* Sr2AsCl (space group R-3m): DFT (r2SCAN) atomic volume 31 A^3/atom
* ordered Sn0.5Ge0.5S2 (space group I-4): hybrid DFT (HSE06) atomic volume 27 A^3/atom
* Rb2MgI4 (space group I4/mmm): DFT-PBEsol atomic volume 43 A^3/atom
* CrMoCN (space group P3m1): DFT-PBEsol atomic volume 9 A^3/atom
* ordered Ba2Zn0.75Hg0.25O3 (space group P1): MACE-MPA-0 (machine-learned potential) atomic volume 19 A^3/atom
* Nb2O5 (space group Pmmn): PET-OMAD-S+D3(BJ) (machine-learned potential) atomic volume 14 A^3/atom [lab value: Nb2O5 (C2/c): volume 11.91 Å³/atom (diffraction)]
* Zr2FePd (space group P4/mmm): DFT (r2SCAN) atomic volume 18 A^3/atom
* ordered In0.4Al0.6As (space group Cm): PET-MAD-S 1.6 (machine-learned potential) atomic volume 25 A^3/atom
* ordered CsMg0.5Cd0.5Sb (space group P-4m2): DFT-PBEsol atomic volume 35 A^3/atom
* Cu4Zn3Al2 (space group P-3m1): PET-OMat-S (machine-learned potential) atomic volume 13 A^3/atom
* La4SiP2Se (space group P-1): PET-MAD-S 1.6 (machine-learned potential) atomic volume 28 A^3/atom
* ordered Mo0.5W1.5Ru5Cu (space group Imm2): hybrid DFT (HSE06) atomic volume 14 A^3/atom
* Sn2SiGe4C (space group Pm): N12 atomic volume 22 A^3/atom
* YLu3S3O4 (space group Amm2): DFT-PBEsol atomic volume 16 A^3/atom
* Co4Hf2Si3Ge (space group Amm2): hybrid DFT (HSE06) atomic volume 13 A^3/atom
* ordered Hf0.25Zr0.75Se3 (space group Cm): rVV10 atomic volume 25 A^3/atom
* NbRuGe (space group P-6m2): DFT (r2SCAN) atomic volume 15 A^3/atom
* ZrFe2Al (space group Immm): hybrid DFT (HSE06) (remark: doubtful: the cells may be in different spin or electronic states, so their differences needn't come from the stated change) atomic volume 16 A^3/atom
* rhombohedral BaTiO3: DFT-PBEsol atomic volume 13 A^3/atom [lab value: volume 12.83 Å³/atom (diffraction)]
* ordered Cd0.6Zn0.4Se (space group Cm): DFT (r2SCAN) atomic volume 26 A^3/atom
* VMo11 (space group Immm): DFT-PBEsol atomic volume 15 A^3/atom
* Ag2Cu2Pd (space group Amm2): DFT-PBEsol atomic volume 14 A^3/atom
* LiAl2In3S4Se4 (space group P-4): hybrid DFT (HSE06) atomic volume 25 A^3/atom
* ordered Ge1.5Si1.5N4 (space group Cc): MACE-MPA-0 (machine-learned potential) atomic volume 12 A^3/atom